DFT results

Within DFT (PBE), TaVO5 (Pm) is found to have an E_f of -2.47 eV per atom.
W3MoS4Se4 (Cm) (-0.8% biaxial strain in the (100) plane) was studied in GFN1-xTB (tight binding), where its average volume per atom equals 17.8 Å^3/atom.
Within PET-OMat-S (machine-learned potential), Al3Nb3As8 (P-6) is found to have an average volume per atom of 25.2 Å^3/atom.
Within PET-OMAD-S (machine-learned potential), AlGaO3 (R3c) is found to have an average volume per atom of 9.1 Å^3/atom.
HfTiSi2O8 (I-4m2) (+1.2% biaxial strain in the (001) plane) was studied in HSEsol, where its computed energy gap equals 3.97 eV.
Eu3Ni4Al4 (I-43m) was studied in PBE+U, where its largest atomic spin magnetic moment equals 6.730 μB.
Within SevenNet-0+D3(BJ) (machine-learned potential), Si2P2O (Cmc21) (remark: without LO-TO splitting) is found to have a highest optical phonon frequency at Γ of 705 cm^-1.
Within SevenNet-0 (machine-learned potential), B2 rhodium aluminide (Pm-3m) is found to have an E_f of -1.11 eV per atom. As measured, it has a formation enthalpy of -212.7 kJ/mol (powder, direct synthesis calorimetry).
Within DFT (r2SCAN), Ti3MoN2 (Imm2) (-1% biaxial strain in the (100) plane) is found to have a cell length a of 4.211 Å, a lattice parameter b of 4.134 Å, a lattice constant c of 8.510 Å, a crystal density of 5.998 g/cm³, an average nearest-neighbor distance ⟨d_NN⟩ of 2.021 Å and a smallest first-neighbour distance of titanium of 1.977 Å.
In2PSb (R3m) (-1% biaxial strain in the (0001) plane) was studied in DFT (r2SCAN), where its DOS near E_F (about ±0.2 eV) equals 0.031 states/eV per atom.
Pd3Ni3Si2 (Pmmm) was studied in SevenNet-l3i5 (machine-learned potential), where its average volume per atom equals 12.8 Å^3/atom.
HCrO2 (Cmcm) was studied in DFT (PBEsol), where its computed energy gap equals 0.85 eV. Experiment gives HCrO2 (phase not stated) an optical gap of 3.0 eV (n-type inner layer of passive film on Cr, pH 8.5 buffer, photocurrent spectroscopy).
Ni4InGaSn2 (Pmmm) was studied in DFT (PBE) (remark: doubtful: it includes the strain energy of another functional's geometry), where its E_f equals -0.09 eV per atom.
Within PET-OMAD-S (machine-learned potential), Hf2Ti3N5 (Immm) (+3% biaxial strain in the (010) plane) is found to have an average volume per atom of 10.7 Å^3/atom.
Within MACE-MPA-0 (machine-learned potential), TiVO4 (Cmmm) (-2.4% biaxial strain in the (100) plane) is found to have an average volume per atom of 10.2 Å^3/atom.
Within HSEsol, In2AlAs3 (P3m1) is found to have a computed energy gap of 0.87 eV.
Within AM05, silver indium telluride (R3m) (-2.4% biaxial strain in the (11-20) plane, other dimensions held) is found to have a computed energy gap of 0.00 eV. Experiment gives unstrained AgInTe2 (chalcopyrite, I-42d) a band gap of 0.96 eV.
Within EAM (force field), PtCuAl (P3m1) (remark: doubtful: it relaxed to a cell whose proportions differ from the given one's by over 8%) is found to have a wavenumber of the lowest-lying optical phonon at the Brillouin zone centre (negative if imaginary) of 79.59 cm^-1.
Within DFT (PBE), CoNiSiS4 (Cm) (remark: doubtful: it includes the strain energy of another functional's geometry) is found to have an E_f of -0.42 eV per atom.
Within DFT (PBEsol), TaNbCN (P3m1) (at 5 GPa) is found to have a ΔV/V of -1.430 %.
Within vdW-DF, Sn2Si3Ge5 (I-4m2) (-2.4% biaxial strain in the (001) plane) is found to have an average volume per atom of 25.8 Å^3/atom.
Ba2LaTaO6 (C2/m) was studied in MACE-MPA-0+D3(BJ) (machine-learned potential), where its E_f equals -3.33 eV per atom.
Within PET-OMAD-S (machine-learned potential), Pt2AgZn (P4/mmm) (remark: without LO-TO splitting) is found to have a highest optical phonon frequency at Γ of 219 cm^-1.
Within GW (G0W0@PBEsol), Al3InN4 (Cm) is found to have a computed direct band gap of 3.619 eV.
TaNb3S8 (P3m1) (on the lattice of TaNb3Se8) was studied in PBE+D3(BJ) (remark: doubtful), where its DOS near E_F (about ±0.4 eV) equals 0.706 states/eV per atom.
Within DFT (PBEsol), Zr4HgGeC2 (P-6m2) is found to have a computed energy gap of 0.00 eV.
Within DFT (PBE), CuAu-ordered GaAlN2 (P-4m2) (+4.5% shear strain between [110] and [001]) is found to have a one-third of the trace of the high-frequency dielectric tensor of 5.164. In the lab, Al0.5Ga0.5N (alloy, P63mc) shows an electronic permittivity of 4.4 (film, in the basal plane, infrared ellipsometry).
Within DFT (PBE), calcite (calcium carbonate) (+1.6% biaxial strain in the (0001) plane) is found to have an electron effective mass m* of 1.71 m₀.
Ba2ZrTiO6 (Fm-3m) was studied in hybrid DFT (HSE06), where its computed direct band gap equals 3.890 eV.
nickel germanide (F-43m) was studied in DFT-LDA, where its average volume per atom equals 17.4 Å^3/atom. Measurements on NiGe (Pnma) find a volume of 13.40 Å³/atom (diffraction).
Within DFT (PBE), Ta2MoOs (Fm-3m) (+3% biaxial strain in the (001) plane) is found to have an average volume per atom of 17.1 Å^3/atom.
SbI3Cl8 (P-1) (+1% uniaxial strain along [100], other dimensions held) was studied in PBE+D3(BJ) (remark: doubtful), where its low-frequency dielectric constant equals 7.2.